{"compound": "barium zinc fluoride (BaZnF4)", "space_group": "R-3m", "method": "PBEsol", "volume [Å³/atom]": 14.8, "lab value": "BaZnF4 (Cmc21): volume 14.81 Å³/atom (100 K, diffraction)"}
{"compound": "n = 3 Ruddlesden–Popper Sr4Ti3O10", "system": "+0.8% uniaxial strain along [100]", "method": "rigid-ion Morse (force field)", "volume [Å³/atom]": 12.9}
{"compound": "Ta5Nb3C8", "space_group": "R3m", "system": "+1.5% uniaxial strain along [0001]", "method": "PBE", "volume [Å³/atom]": 11.3}
{"compound": "TlGaSSe", "space_group": "P3m1", "method": "PBE+D3(BJ)-ATM", "volume [Å³/atom]": 25.8}
{"compound": "Li3TaO4", "space_group": "Pmn21", "method": "PBEsol", "volume [Å³/atom]": 11.1, "lab value": "Li3TaO4 (C2/c): volume 9.43 Å³/atom (293 K, diffraction)"}
{"compound": "In2PAs", "space_group": "P-4m2", "method": "PBE", "volume [Å³/atom]": 28.0}
{"compound": "ScAl3C3", "space_group": "P63/mmc", "system": "+0.75% biaxial strain in the (0001) plane", "method": "r²SCAN", "volume [Å³/atom]": 11.7, "lab value": "unstrained ScAl3C3 (P63/mmc): volume 11.68 Å³/atom (diffraction)"}
{"compound": "CoNiTi2O6", "space_group": "R3", "system": "+2.4% uniaxial strain along [0001]", "method": "PET-OMat-S (machine-learned potential)", "remark": "not the ground state", "volume [Å³/atom]": 10.6}
{"compound": "B6P5As", "space_group": "Cm", "method": "optB88-vdW", "volume [Å³/atom]": 12.5}
{"compound": "CuAgCl2", "space_group": "P-4m2", "method": "MS2", "volume [Å³/atom]": 22.6}
{"compound": "Si7C", "space_group": "P-43m", "system": "-1.5% biaxial strain in the (001) plane", "method": "MS2", "volume [Å³/atom]": 16.9}
{"compound": "gamma-nickel(II) orthosilicate", "system": "-1.2% biaxial strain in the (111) plane", "method": "PBEsol", "volume [Å³/atom]": 9.1, "lab value": "unstrained Ni2SiO4 (Fd-3m): volume 9.30 Å³/atom (296 K, diffraction)"}
{"compound": "LaTe3", "space_group": "Cmcm", "system": "+1% uniaxial strain along [010]", "method": "LDA", "volume [Å³/atom]": 31.4}
{"compound": "Ti2TaNbSi2Ge2", "space_group": "Pmm2", "system": "+2% biaxial strain in the (010) plane", "method": "PBE", "volume [Å³/atom]": 16.3}
{"compound": "Ga3AlO6", "space_group": "Cm", "system": "-2% uniaxial strain along [010]", "method": "PET-MAD-S 1.6 (machine-learned potential)", "volume [Å³/atom]": 10.2}
{"compound": "Ga2AlN2P", "space_group": "P3m1", "system": "-0.75% biaxial strain in the (0001) plane", "method": "PET-MAD-S 1.6 (machine-learned potential)", "volume [Å³/atom]": 13.5}
{"compound": "Cr2SeTe", "space_group": "Amm2", "method": "MACE-MPA-0 (machine-learned potential)", "volume [Å³/atom]": 21.4}
{"compound": "ScGa2AlO6", "space_group": "R3", "system": "-1.5% biaxial strain in the (0001) plane", "method": "MACE-MPA-0 (machine-learned potential)", "volume [Å³/atom]": 9.9}
{"compound": "InAl2Sb2As", "space_group": "Imm2", "method": "PBEsol", "volume [Å³/atom]": 28.8}
{"compound": "PbZnSeTe", "space_group": "P3m1", "method": "PET-OMat-S (machine-learned potential)", "volume [Å³/atom]": 34.9}
{"compound": "CoCu3", "space_group": "R-3m", "system": "-1.5% biaxial strain in the (11-20) plane", "method": "MACE-MPA-0 (machine-learned potential)", "volume [Å³/atom]": 11.5}
{"compound": "MgSn2ZnO4", "space_group": "I4mm", "method": "PBE+D3(BJ)", "volume [Å³/atom]": 17.0}
{"compound": "calcium carbonate (CaCO3)", "space_group": "Pnma", "method": "r²SCAN", "volume [Å³/atom]": 12.5, "lab value": "volume 11.35 Å³/atom (diffraction)"}
{"compound": "Al2PAs", "space_group": "R3m", "system": "-1% biaxial strain in the (0001) plane", "method": "PET-MAD-S 1.6 (machine-learned potential)", "volume [Å³/atom]": 21.4}
{"compound": "CuInPI", "space_group": "I212121", "system": "+1.5% biaxial strain in the (100) plane", "method": "LDA", "volume [Å³/atom]": 26.0}
{"compound": "SrSi2", "space_group": "P-3m1", "method": "MACE-MPA-0 (machine-learned potential)", "volume [Å³/atom]": 23.3, "lab value": "SrSi2 (P4332): volume 23.04 Å³/atom (diffraction)"}
{"compound": "Ge3Si3N8", "space_group": "P-6", "system": "-2% biaxial strain in the (0001) plane", "method": "PET-OMAD-S (machine-learned potential)", "volume [Å³/atom]": 11.0}
{"compound": "ZrWCu6", "space_group": "Pmm2", "method": "MACE-MPA-0 (machine-learned potential)", "volume [Å³/atom]": 13.6}
{"compound": "Cs2SrV4O12", "space_group": "P4/mmm", "system": "-3% uniaxial strain along [001]", "method": "PBEsol", "volume [Å³/atom]": 18.1, "lab value": "unstrained Cs2SrV4O12 (P4/mmm): volume 18.40 Å³/atom (diffraction)"}
{"compound": "GaAlBN3", "space_group": "Cm", "system": "at 4 GPa", "method": "LDA", "volume [Å³/atom]": 9.0}
{"compound": "theta-Al2O3", "space_group": "C2/m", "method": "PBEsol", "volume [Å³/atom]": 9.4, "lab value": "volume 9.37 Å³/atom (diffraction)"}
{"compound": "hexagonal tantalum diboride", "method": "LDA", "volume [Å³/atom]": 8.8, "lab value": "volume 8.90 Å³/atom (diffraction)"}